hybrid DFT (HSE06) predicts that MoAl5 in R-3c, no. 167 has an average DOS within approximately ±0.4 eV of the Fermi level of 0.228 states/eV per atom and an E − E(P321) of 3.12 meV per atom. PET-OMat-S (machine-learned potential) gives Mn6Ga2C in Fm-3m, no. 225 a V/N of 11.4 A^3/atom. DFT-PBEsol gives Fe3C in R-3c, no. 167 an average DOS within approximately ±0.2 eV of the Fermi level of 0.842 states/eV per atom, a spin polarization ratio near the Fermi energy of -43.97 % and a largest local magnetic moment (spin contribution) of 1.777 Bohr magnetons. DFT (r2SCAN) predicts that Ru3Ir in Immm, no. 71 has an average DOS within approximately ±0.2 eV of the Fermi level of 1.548 states/eV per atom and a mean magnitude of the group velocity on the Fermi surface of 3.197 10⁵ m/s. PET-OMAD-S+D3(BJ) (machine-learned potential) gives Bi2Ge2O7 in Fd-3m (+2.4% uniaxial strain along [001]) a V/N of 11.9 A^3/atom. hybrid DFT (HSE06) gives Y2Cr2C3 in C2/m, no. 12 ((001)-plane biaxial strain: +1%) an average DOS within approximately ±0.2 eV of the Fermi level of 0.367 states/eV per atom, an elastic strain energy of 2.517 meV per atom and an average in-plane stress (σxx + σyy)/2 (tensile > 0) of 3.067 GPa. DFT (LDA) gives Cs2WCl4I2 in I4/mmm, no. 139 an enthalpy of formation of -1.42 eV per atom. SevenNet-0 (machine-learned potential) gives D019 Ti3Al ((10-10)-plane biaxial strain: +2.4%) an elastic strain energy of 4.991 meV per atom and an average in-plane stress (σxx + σyy)/2 (tensile > 0) of 1.978 GPa. DFT-PBEsol gives α-V3S a V/N of 12.2 A^3/atom. When it is measured, the volume is 12.86 Å³/atom (diffraction). hybrid DFT (HSE06) gives SrCuOF in P4/nmm, no. 129 a calculated bandgap energy of 1.67 eV. hybrid DFT (HSE06) predicts that BaSb2O6 in C2/c has a calculated bandgap energy of 4.17 eV. DFT-PBEsol gives NiPdZn10 in Imm2, no. 44 (+1.5% uniaxial strain parallel to [010]) an average DOS within approximately ±0.4 eV of the Fermi level of 0.285 states/eV per atom, an elastic strain energy of 1.394 meV per atom and a σ (uniaxial, tension positive) of 2.150 GPa. DFT-PBEsol predicts that Pd2AsTe in P-6m2, no. 187 has a bulk modulus B of 127 GPa. PET-OMAD-S (machine-learned potential) predicts that Pt3AgZn2 in P4/mmm, no. 123 has a lowest ω_opt(Γ) (< 0 if imaginary) of 58.94 1/cm. DFT (r2SCAN) predicts that InGaAl10N10As2 in P1, no. 1 (+2% uniaxial strain parallel to [100]) has an average DOS within approximately ±0.4 eV of the Fermi level of 0.036 states/eV per atom, an elastic strain energy of 2.760 meV per atom and a σ (uniaxial, tension positive) of 3.657 GPa. OFR2 predicts that Ru5CoNi2 in I4/mmm, no. 139 (pressure: 8 GPa) has a magnetic moment per atom of 0.22 Bohr magnetons per atom. MS-B86bl predicts that NbCoNiAl in F-43m has an average DOS within approximately ±0.4 eV of the Fermi level of 0.676 states/eV per atom and a spin polarization ratio near the Fermi energy of -42.43 %. DFT (r2SCAN) gives PtAuO2 in P2/m, no. 10 an a of 6.018 Å, a unit-cell edge length b of 3.102 Å, a unit cell dimension c of 6.232 Å, a density ρ of 12.43 g/cm³, a nearest-neighbor distance averaged over all atoms of 2.086 Å and an interaxial angle β in the conventional cell of 103.1 deg. hybrid DFT (HSE06) predicts that ZrTiNi2Si2 in P-4m2, no. 115 has a calculated minimum vertical band gap of 0.993 eV, a Voigt–Reuss–Hill shear modulus of 97.86 GPa, a modulus of elasticity (Hill average) of 245.5 GPa, a second-order elastic constant C11 of 303.0 GPa, a second-order elastic constant C12 of 93.38 GPa and a second-order elastic constant C13 of 103.6 GPa. r2SCAN+rVV10 predicts that MnFe2Ge3 in Cmmm has an average DOS within approximately ±0.2 eV of the Fermi level of 0.502 states/eV per atom, a spin polarization ratio near the Fermi energy of 29.82 % and a largest local magnetic moment (spin contribution) of 2.688 Bohr magnetons. BLYP predicts that CdTe in P4_2/mnm, no. 136 has a harmonic mean of the directional hole effective masses of 0.211 m₀. Measurements on CdTe (F-43m) find a hole mass of 0.72 m_e. r2SCAN+D3(BJ) gives C7H9NO6S in P-1, no. 2 (pressure: 0.5 GPa) a calculated bandgap energy of 3.49 eV. DFT-PBEsol predicts that BaBiN3 in Pm-3m, no. 221 (at the lattice parameters of BaBiO3) has a VRH Poisson's ratio of 0.344, a polycrystalline P-wave velocity of 4.273 km s⁻¹, a vt (polycrystal) of 2.084 km s⁻¹ and a Debye temperature from elastic constants of 273.7 K. B1WC predicts that GaAlSe2 in P-6m2, no. 187 has a calculated bandgap energy of 1.87 eV.